DFT results

Task: estimate the HISS result for ScHf3N4 in Pm-3m.
Answer: volume 11.4 Å³/atom

Task: estimate the PET-OMat-S (machine-learned potential) result for Mg2PtAuGa in C2/c.
Answer: volume 18.6 Å³/atom

Q: What does PET-OMat-S (machine-learned potential) give for PdAuCu2 in R3m?
A: The volume is 14.5 Å³/atom.

Task: estimate the HSE06 result for ordered In0.5Ga0.5P0.5Sb0.25As0.25 in P2.
Answer: volume 25.7 Å³/atom

Q: What does LAK give for Li2GaO2F in P-3m1?
A: The volume is 8.7 Å³/atom.

Q: What does BLYP give for Mg6CuZn in I4/mmm?
A: The volume is 20.5 Å³/atom.

Q: What does PET-OMAD-S (machine-learned potential) give for ZrTiC2 in Pmmn?
A: The volume is 11.3 Å³/atom.

Task: estimate the LDA result for Zn3WN4 in I-42m (under biaxial strain of -1% in the (100) plane).
Answer: volume 11.6 Å³/atom

Task: estimate the mBEEF result for TaAlW6 in P4/mmm.
Answer: volume 15.5 Å³/atom

Q: What does PET-OMAD-S (machine-learned potential) give for Cs2PdH4 in P42/mnm (+3.6% [001] uniaxial strain)?
A: The volume is 23.7 Å³/atom.

Q: What does r²SCAN give for ScHfP2 in C2/m?
A: The volume is 18.2 Å³/atom.

Q: What does PET-OMat-S (machine-learned potential) give for ordered CdS0.25Se0.75 in Pm?
A: The volume is 28.9 Å³/atom.

Task: estimate the SevenNet-0 (machine-learned potential) result for CdIn2SnO6 in R3 (+1.5% [1-100] uniaxial strain).
Answer: volume 13.5 Å³/atom

Q: What does r²SCAN0+SOC give for NaICl6 in R-3?
A: The volume is 27.8 Å³/atom.

Task: estimate the PBEsol result for Na2SiSeO6 in R3 (under biaxial strain of +1.5% in the (11-20) plane).
Answer: volume 10.9 Å³/atom

Task: estimate the PBEsol result for HfSnO4 in Cmmm (at 5 GPa).
Answer: volume 12.0 Å³/atom

In the lab, Sb2Se2Te (R3m) shows a volume of 28.79 Å³/atom (diffraction).
Task: estimate the r²SCAN+D3(BJ) result for Sb2Se2Te in R-3m.
Answer: volume 28.8 Å³/atom

Q: What does r²SCAN-L give for Zn2Sb2O7 in C2/m?
A: The volume is 14.3 Å³/atom.

Task: estimate the HSE06 result for TlCu3SeS in C2/m.
Answer: volume 19.6 Å³/atom

Q: What does SevenNet-l3i5 (machine-learned potential) give for ZrTiPbS2 in Cmcm?
A: The volume is 19.6 Å³/atom.

Q: What does r²SCAN give for ordered BaTeSe0.5S0.5 in P1?
A: The volume is 36.8 Å³/atom.

Task: estimate the PBEsol result for Nb3WNi2Al6 in R3m.
Answer: volume 14.3 Å³/atom

Task: estimate the LDA result for SrYNO in P4/mmm.
Answer: volume 15.2 Å³/atom

Task: estimate the PBEsol+D3(BJ) result for SrBe2PAs in I4mm.
Answer: volume 16.5 Å³/atom